We ran DFT (r2SCAN) on a freestanding sheet of lead(II) selenide (in-plane uniaxial ε = -0.5%, ⊥ shortest lattice translation) and found that its lowest q = 0 optical phonon frequency ν_opt (minus sign if imaginary) is 11.80 cm-1.
We ran DFT-PBE on CuAgTi2 in P4mm and found that its lowest q = 0 optical phonon frequency ν_opt (minus sign if imaginary) is 144.0 cm-1.
We ran SevenNet-0 (machine-learned potential) on Hg2SeTe in P3m1 and found that its lowest q = 0 optical phonon frequency ν_opt (minus sign if imaginary) is 17.81 cm-1.
When InAlGaScO6 in R3 (ε = +1.5% along [0001], all other strain components zero) is calculated with SevenNet-0+D3(BJ) (machine-learned potential), the lowest q = 0 optical phonon frequency ν_opt (minus sign if imaginary) is 143.4 cm-1.
We ran DFT (LDA) on Zn3SeTe2 in Imm2 and found that its lowest q = 0 optical phonon frequency ν_opt (minus sign if imaginary) is 57.78 cm-1.
We ran DFT-PBEsol on matlockite-type PbFBr (same cell size and shape as PbFCl) and found that its lowest q = 0 optical phonon frequency ν_opt (minus sign if imaginary) is 53.94 cm-1, its mean clamped-ion dielectric constant is 5.857 and its zero-frequency electronic refractive index (directional average) is 2.420.
We ran PET-OMat-S (machine-learned potential) on SnGeN2 in R-3m and found that its lowest q = 0 optical phonon frequency ν_opt (minus sign if imaginary) is -133.8 cm-1.
When wurtzite gallium(III) nitride in P6_3mc (at 6 gigapascals) is calculated with DFT-PBE, the lowest q = 0 optical phonon frequency ν_opt (minus sign if imaginary) is 135.9 cm-1, the mean clamped-ion dielectric constant is 5.779 and the zero-frequency electronic refractive index (directional average) is 2.404. Measurements on GaN (wurtzite, P63mc) at ambient pressure find an electronic permittivity of 5.4 and a refractive index of 2.35 (at 1000 nm).
We ran DFT (r2SCAN) on Si2GeSn in P3m1 (under biaxial strain of +3% in the (0001) plane, other dimensions fixed) and found that its lowest q = 0 optical phonon frequency ν_opt (minus sign if imaginary) is 64.36 cm-1.
When purple plague (AuAl2) in Fm-3m (-1.5% uniaxial strain along [001]) is calculated with DFT-PBEsol, the lowest q = 0 optical phonon frequency ν_opt (minus sign if imaginary) is 228.7 cm-1.
We ran PET-OMat-S (machine-learned potential) on Mo3Ti3SiGe2 in P-62m and found that its lowest q = 0 optical phonon frequency ν_opt (minus sign if imaginary) is 115.0 cm-1.
We ran MACE-MPA-0 (machine-learned potential) on PtCoFe2 in Pmm2 (remark: doubtful: it relaxed to a cell whose proportions differ from the given one's by over 8%) and found that its lowest q = 0 optical phonon frequency ν_opt (minus sign if imaginary) is 66.72 cm-1.
We ran DFT-PBE on a sheet of SnPtSe4 (+1.2% uniaxial strain in its plane, at right angles to a shortest lattice vector) and found that its lowest q = 0 optical phonon frequency ν_opt (minus sign if imaginary) is 78.14 cm-1.
When theta-tantalum mononitride in P-6m2 (biaxial ε∥ = -1%, (0001) plane) is calculated with DFT-PBEsol, the lowest q = 0 optical phonon frequency ν_opt (minus sign if imaginary) is 545.4 cm-1.
We ran PET-OMAD-S (machine-learned potential) on Ga3Li in Pm-3m (-2.4% biaxial strain in the (111) plane) and found that its lowest q = 0 optical phonon frequency ν_opt (minus sign if imaginary) is 81.98 cm-1.
When 2H-tin(IV) sulfide (biaxial ε∥ = -2.4%, (0001) plane) is calculated with PBE+D3(BJ), the lowest q = 0 optical phonon frequency ν_opt (minus sign if imaginary) is 205.8 cm-1 and the mean clamped-ion dielectric constant is 7.807. Measurements on unstrained SnS2 (P-3m1) find an electronic permittivity of 7.6 (in the basal plane).